Simulation summary

[PBEsol] SrTiN2 in P4/nmm, at 5 GPa: hole effective mass (harmonic mean over directions) = 0.319 m0
[PET-OMAD-S+D3(BJ) (machine-learned potential)] GeN8Sn5 in Pm (remark: without LO-TO splitting): highest-frequency Γ mode without LO–TO splitting = 822 cm^-1
[PBE] WP (tungsten phosphide) in I41md, +2% uniaxial strain along [100]: density of states within about 0.2 eV of the Fermi energy = 0.519 states/eV per atom, Fermi velocity averaged over the Fermi surface = 4.895 10⁵ m/s
[PBE] ILiO4 in I41/a: G_VRH = 9.65 GPa, E_VRH = 23.66 GPa, single-crystal elastic constant C11 = 49.30 GPa, single-crystal elastic constant C12 = 27.30 GPa, single-crystal elastic constant C13 = 11.61 GPa
[PW91] GeTi in P63/mmc (remark: doubtful: it includes the strain energy of another functional's geometry): enthalpy of formation = -0.17 eV per atom
[HSE06+D3(BJ)-ATM] AgCl6K2Lu in Fm-3m: calculated Eg^dir = 5.474 eV
[PBEsol0] half-Heusler TaFeSb in F-43m: calculated band gap = 2.27 eV; vs observed: band gap 0.53 eV (room-temperature FTIR reflectance)
[PET-OMAD-S (machine-learned potential)] Cu2NiZn in P4/mmm, at 12 GPa: average volume per atom = 10.7 Å³/atom; vs observed: Cu2NiZn (P4/mmm) at ambient pressure: volume 12.01 Å³/atom (diffraction)
[PBEsol] GaIn2Sb3 in Imm2: average volume per atom = 32.3 Å³/atom
[MACE-MPA-0 (machine-learned potential)] AlAs2NP2 in P3m1 (remark: doubtful: it relaxed to a cell whose proportions differ from the given one's by over 8%): bulk elastic modulus = 41 GPa
[GFN1-xTB (tight binding)] MoS2Se2W in P-6m2, +0.75% uniaxial strain along [1-100]: hole effective mass (harmonic mean over directions) = 1.035 m0, elastic strain energy = 0.496 meV/atom, uniaxial stress (+ tensile, − compressive) = 1.158 GPa
[CHGNet 0.3.0 (machine-learned potential)] AlIn3N6Sc2 in P1, +0.75% biaxial strain in the (010) plane: average volume per atom = 14.7 Å³/atom